When YB2C in P42/mbc is calculated with r²SCAN, the volume is 10.8 Å³/atom.
We ran r²SCAN on monoclinic Mg2AgGa2 intermetallic in #12 and found that its volume is 18.8 Å³/atom.
When monoclinic magnesium scandium sulfide (MgSc5S6) in #12 is calculated with r²SCAN, the volume is 17.7 Å³/atom.
We ran r²SCAN on trigonal sodium iron gallium hydride (NaFeGaH6) in #149 and found that its volume is 9.0 Å³/atom.
We ran r²SCAN on Ca3Ir4Ga7 in C2/m and found that its volume is 18.3 Å³/atom.
When rhombohedral sodium bismuth uranium sulfide (NaBi2US6) in #146 is calculated with r2SCAN+rVV10, the volume is 26.0 Å³/atom.
When YScIrO6 in P-31c is calculated with r²SCAN, the volume is 12.7 Å³/atom.
We ran r²SCAN on tetragonal La2ScIn intermetallic in #123 and found that its volume is 29.5 Å³/atom.
When monoclinic potassium manganese oxide (KMnO2) in #11 is calculated with r2SCAN+U, the volume is 14.8 Å³/atom.
Experiment gives LiGeTaO5 (P21/c) a volume of 12.50 Å³/atom (173 K, diffraction). We ran r²SCAN on LiGeTaO5 in P21/c and found that its volume is 12.6 Å³/atom.
We ran r2SCAN+U on monoclinic lithium copper manganese oxide (LiCuMn2O6) in #8 and found that its volume is 12.1 Å³/atom.
When monoclinic Ba3Mg7In2 intermetallic in #10 is calculated with r²SCAN, the volume is 33.0 Å³/atom.
When monoclinic cesium thallium iron fluoride (CsTl2FeF6) in #14 is calculated with r2SCAN+U, the volume is 19.8 Å³/atom.
When tetragonal RhPd2Cu9 intermetallic in #123 is calculated with r²SCAN, the volume is 12.3 Å³/atom.
We ran r2SCAN+rVV10 on orthorhombic C10H10AgClN4O4S in #18 and found that its volume is 10.5 Å³/atom.
We ran r²SCAN on orthorhombic calcium scandium gallium selenide (Ca2ScGaSe5) in #36 and found that its volume is 24.2 Å³/atom.
When monoclinic Sr2OBrCl in #12 is calculated with r2SCAN+rVV10, the volume is 26.6 Å³/atom.
When orthorhombic Sr12Pd5In intermetallic in #71 is calculated with r²SCAN, the volume is 35.0 Å³/atom.
We ran r²SCAN on tetragonal NiRh4ZnGa2 intermetallic in #123 and found that its volume is 13.2 Å³/atom.
We ran r²SCAN on cubic ScHfMo4 intermetallic in #216 and found that its volume is 18.0 Å³/atom.
We ran r2SCAN+rVV10 on monoclinic MgCsAsS3 in #11 and found that its volume is 27.6 Å³/atom.
We ran r2SCAN+U+rVV10 on trigonal mercury neptunium vanadium iodide (HgNpVI6) in #149 and found that its volume is 44.3 Å³/atom.
We ran r²SCAN on Ag3Zn2 in Fdd2 and found that its volume is 16.0 Å³/atom.
In experiments on Rb2SiO3 (P21/c), the volume is 19.01 Å³/atom (diffraction). We ran r²SCAN on Rb2SiO3 in P21/c and found that its volume is 18.8 Å³/atom.